How well do first-principles methods describe DyAl3Cl12 (P3112)?

Volume. Experiment gives 31.05 Å³/atom (diffraction). Calculations give 29.47 Å³/atom with r²SCAN+rVV10.